{"formula": "L12 Pd₃Sn", "sg": "#221", "case": "Zr_Pd, 1 of 24 replaced", "xc": "PBEsol", "remark": "doubtful", "substitution energy [eV]": -0.51}
{"formula": "InS₆Sc₃", "sg": "#146", "case": "Se_S (site 2 of 2), 1 of 24 replaced", "xc": "MACE-MPA-0 (machine-learned potential)", "substitution energy [eV]": 0.34}
{"formula": "GaSe", "sg": "P-6m2", "case": "C substituting for Se (site 1 of 2), 1 in 16", "xc": "r2SCAN+D3(BJ)", "theoretical widest gap near the Fermi level [eV]": 1.005, "theoretical gap between filled and empty levels [eV]": 0.453, "lab value": "undoped GaSe (P-6m2): band gap = 2.03 eV (300 K, quoted from Bube 1960)"}
{"formula": "BiFO₂Pb", "sg": "#11", "case": "(001)-oriented surface, slab thickness = 14.4 Å", "xc": "r2SCAN", "theoretical smallest direct gap [eV]": 2.914}
{"formula": "AuSb", "sg": "#62", "case": "(010)-oriented surface, slab thickness = 7.6 Å", "xc": "HSE06", "theoretical band gap [eV]": 0.00}
{"formula": "Ba₂SiTe₄", "sg": "#11", "case": "Sr_Ba (site 2 of 2), 1 of 8 replaced", "xc": "r2SCAN", "lattice constant a [Å]": 7.599, "lattice constant b [Å]": 7.663, "lattice constant c [Å]": 9.602, "mean distance from the doped site to its 6 nearest neighbours [Å]": 3.503, "change in volume per atom [%]": -0.923}
{"formula": "Ga₆LaNi₂Pt₂", "sg": "#38", "xc": "LDA", "density of states within about 0.4 eV of the Fermi level [states/eV per atom]": 0.389}
{"formula": "Ir₃Rh₃Ti₂", "sg": "#187", "xc": "HSE06", "density of states within about 0.4 eV of the Fermi level [states/eV per atom]": 0.567}
{"formula": "Co₂Mo", "sg": "#63", "xc": "PBEsol", "remark": "without LO-TO splitting", "highest zone-center phonon [cm-1]": 294}
{"formula": "ZrMoS4", "sg": "P-3m1", "case": "N substituting for S (site 4 of 4), 1 in 32", "xc": "HSE06", "remark": "doubtful: it includes the strain energy of another functional's geometry", "substitution energy [eV]": 2.54}
{"formula": "OSSn", "sg": "#198", "xc": "PBEsol", "volume [Å³/atom]": 15.7}
{"formula": "AgBaF₅", "sg": "#2", "case": "(100)-oriented surface, slab thickness = 8.3 Å", "xc": "AM05", "theoretical smallest direct gap [eV]": 0.928}
{"formula": "Ca₂O₃Zn", "sg": "#71", "case": "Ca_Zn (q = 0), supercell size: 30 atoms, reference: pure elements", "xc": "PBEsol+D3(BJ)", "remark": "doubtful: it includes the strain energy of another functional's geometry", "formation energy [eV]": -3.89}
{"formula": "Zr4ZnGa", "sg": "P4/mcc", "case": "neutral Zr vacancy, 24-atom cell", "xc": "r2SCAN", "mean outward shift of the defect site's first shell of neighbours [Å]": -0.047, "largest shift of a host atom [Å]": 0.976}
{"formula": "CoAsO4", "sg": "C2/m", "case": "sheet, 1 layer", "xc": "HSE06+D3", "remark": "doubtful", "hole mass (harmonic mean over directions) [m_e]": 2.225}
{"formula": "OSiSr₃", "sg": "#62", "xc": "mBEEF", "theoretical smallest direct gap [eV]": 0.788, "lab value": "band gap = 0.84 eV (powder, diffuse reflectance)"}
{"formula": "Cd₂Hg₂S₅Zn", "sg": "#119", "xc": "SevenNet-l3i5+D3(BJ) (machine-learned potential)", "bulk modulus [GPa]": 60}
{"formula": "CoFeNi₂", "sg": "#123", "xc": "PBEsol", "lattice constant a [Å]": 3.451, "lattice constant c [Å]": 3.552}
{"formula": "CoNi₂Pt", "sg": "#119", "case": "(100)-oriented surface, slab thickness = 3.6 Å", "xc": "HISS", "remark": "doubtful: the cells may be in different spin or electronic states, so their differences needn't come from the stated change", "density of states within about 0.2 eV of the Fermi level [states/eV per atom]": 0.325, "spin polarisation near the Fermi level [%]": -30.70, "largest spin moment on one atom [μB]": 2.505}
{"formula": "GaNZr₂", "sg": "#166", "xc": "MS1", "density of states within about 0.4 eV of the Fermi level [states/eV per atom]": 0.364}
{"formula": "Fe₃Si₂W", "sg": "#123", "xc": "PBEsol", "remark": "doubtful: two programs disagree under PBEsol", "refractive index at 589 nm": 3.966, "extinction coefficient at 589 nm": 3.181, "extinction coefficient at 193 nm": 2.080}
{"formula": "Lu₂S₂Te", "sg": "#71", "case": "(010)-oriented surface, slab thickness = 7.8 Å", "xc": "PBEsol", "theoretical band gap [eV]": 1.72}
{"formula": "Na3InCl6", "sg": "P-31c", "case": "neutral Na vacancy (site 2 of 2), 40-atom cell", "xc": "LDA", "remark": "doubtful: the moment doesn't fit the electron count, so bands are partly filled on this k-mesh", "net spin moment of the cell [μB]": 0.865, "largest spin moment on one atom [μB]": 0.066}
{"formula": "AsSU", "sg": "#129", "case": "V_S (q = 0), supercell size: 24 atoms, reference: pure elements", "xc": "PBEsol", "formation energy [eV]": 4.76}